Formula  Symmetry  System  Method  Remark  Bulk modulus [GPa]  experiment
tetragonal Mg$_{3}$LaZr$_{2}$  P4/mmm  -  PBEsol  -  55  -
hexagonal CaNiSi$_{2}$  P6$_{3}$/mmc  -  r2SCAN  -  91  -
rhombohedral Rh$_{4}$As$_{4}$Te$_{3}$Se  R3  -  MACE-MPA-0 (machine-learned potential)  -  118  -
tetragonal Y$_{2}$Sb  P4/nmm  -  HSE06  -  65  -
rhombohedral WTa$_{2}$VC$_{3}$  R3m  -  PET-OMat-S (machine-learned potential)  -  276  -
rhombohedral SrCaIrRh$_{3}$  R3m  -  PET-MAD-S 1.6 (machine-learned potential)  -  128  -
BaRuCoO6  P-31m  -  PET-OMat-S (machine-learned potential)  -  77  -
CdGaAsSe  R3m  -  PET-OMat-S (machine-learned potential)  -  49  -
W3MoCu2Co10  P4/mmm  -  PET-OMat-S (machine-learned potential)  -  237  -
AlB2-type MnB$_{2}$  P6/mmm  -  CHGNet 0.3.0 (machine-learned potential)  not the ground state  324  bulk modulus = 169.9 GPa (powder, X-ray diffraction in a diamond anvil cell)
cubic Pb$_{7}$SnSe$_{8}$  Fm-3m  -  SOGGA  -  55  -
tetragonal TaRu$_{2}$Al$_{2}$Ge  I4/mmm  -  PBEsol  -  204  -
rhombohedral BeHg$_{3}$S$_{2}$Te$_{2}$  R3m  -  PBEsol  -  53  -
tetragonal Sr$_{2}$RhH$_{5}$  I4mm  -  PBEsol  -  44  -
rhombohedral CoAu$_{6}$  R-3m  -  EAM (force field)  -  171  -
tetragonal TaFeNi$_{2}$  P4/mmm  -  PBEsol  -  244  -
monoclinic La$_{4}$SnSbTe$_{2}$  P2/m  -  PBEsol  -  56  -
MnRh2Ge4  P4/mmm  -  r2SCAN  -  166  -
CuH2OCl  Pmma  -  r2SCAN  -  41  -
tetragonal NbRhAuZn  I-4m2  -  PET-OMat-S (machine-learned potential)  -  163  -
Cu5Cd2Al  I4/mmm  -  r2SCAN  -  120  -
cubic TiNiCu$_{2}$  F-43m  -  r2SCAN  -  173  -
PdCoPt2  P4/mmm  -  EAM (force field)  -  271  -
ScAgZn6  P4/mmm  -  SevenNet-0 (machine-learned potential)  doubtful: it relaxed to a cell whose proportions differ from the given one's by over 8%  81  -
monoclinic Sc$_{5}$TiRu$_{8}$In$_{2}$  P2/m  -  PBEsol  -  172  -
cubic Mn$_{2}$CoPb  F-43m  fixed Mn$_{2}$CoGe cell  PBEsol  -  399  -
triclinic ZrICl  P-1  -  PET-MAD-S 1.6+D3(BJ) (machine-learned potential)  -  28  -
cubic MoAu$_{3}$Te$_{4}$  P-43m  -  MACE-MPA-0 (machine-learned potential)  -  21  -
fcc Ar  Fm-3m  -  PET-OMAD-S+D3(BJ) (machine-learned potential)  -  2  bulk modulus = 2.7 GPa (fcc)
Cr2VNb2N5  P1  P1 order  MACE-MPA-0 (machine-learned potential)  -  210  -
monoclinic AuSb$_{3}$O$_{6}$  P2/m  fixed AuBi$_{3}$O$_{6}$ cell  r2SCAN  -  72  -
TiSb  P213  -  HSE06  -  119  -